Simulation summary

Calculations on HfTiTe4 in C2/m with HSE06+D3(BJ) yield an average DOS within approximately ±0.4 eV of the Fermi level of 0.253 states/eV per atom. Calculations on cubic diamond (carbon) with PBEsol yield a volume per atom of 5.6 Å^3/atom. Measurements on it find a volume of 5.67 Å³/atom (293 K, diffraction). Calculations on orthorhombic RhPt2AlGa in Cmmm (under biaxial strain of +2.4% in the (100) plane) with SG4 yield an average DOS within approximately ±0.2 eV of the Fermi level of 0.300 states/eV per atom. Calculations on rhombohedral BaAl2HfO6 in R-3 with PBEsol yield a minimum optical phonon frequency ω_min at the Γ point (imaginary modes negative) of 71.47 1/cm, a mean high-frequency relative permittivity of 3.305, a long-wavelength index of refraction (isotropic average) of 1.818 and a refractive index difference ne − no of -0.071. Calculations on TiWS3Se in P3m1 with r²SCAN-L yield an average DOS within approximately ±0.4 eV of the Fermi level of 0.280 states/eV per atom. Calculations on orthorhombic CaMn2O5 in Pmmn (ε_[001] = +3%, uniaxial) with r2SCAN yield a lattice parameter a of 3.722 Å, a b-axis lattice constant of 11.55 Å, a lattice parameter c of 3.912 Å, a ρ of 4.541 g/cm^3, a nearest-neighbor distance averaged over all atoms of 1.884 Å and a shortest O nearest-neighbour distance of 1.748 Å. With HSE06@PBE, we obtain for trigonal lanthanum lutetium oxide in P3m1 (under biaxial strain of -1.6% in the (11-20) plane) a calculated minimum direct energy gap of 6.157 eV. Experiment gives unstrained LaLuO3 (perovskite, Pnma) an optical gap of 5.6 eV. With OFR2, we obtain for L12 Fe3Ga (ε_[110] = -1%, uniaxial) a calculated band gap Eg of 0.00 eV. Calculations on monoclinic Ga6NP3As2 in Pm with GFN1-xTB (tight binding) yield a volume per atom of 21.2 Å^3/atom. Calculations on Mg2Zn4SSe5 in Cm with HSE06 yield a calculated band gap Eg of 2.80 eV. With PBEsol+DMFT, we obtain for B2 MnPd in Pm-3m (under biaxial strain of -3% in the (111) plane) (remark: not the ground state) a largest local d moment surviving at long times in the paramagnet of 3.882 μB and a highest instantaneous on-site magnetic moment of the d electrons of 3.970 μB. With r²SCAN+rVV10, we obtain for NbCoSi in F-43m a formation enthalpy of -0.64 eV per atom. Calculations on monoclinic Mg2Cu3ZnS6 in P2/m with BLYP yield an average DOS within approximately ±0.4 eV of the Fermi level of 0.361 states/eV per atom. With PET-MAD-S 1.6 (machine-learned potential), we obtain for zircon-type lutetium vanadate in I41/amd (biaxially strained by +3% in the (001) plane, cell otherwise fixed) a strain energy Es of 19.76 meV per atom and a mean in-plane stress (negative in compression) of 7.562 GPa. Calculations on tetragonal Be2SSe in I-42d (under biaxial strain of -3% in the (100) plane) with PBEsol (remark: doubtful) yield a me* of 0.35 m_0. Calculations on tetragonal Ag3CuAl4Te8 in P-4 with r2SCAN yield a volume per atom of 29.8 Å^3/atom.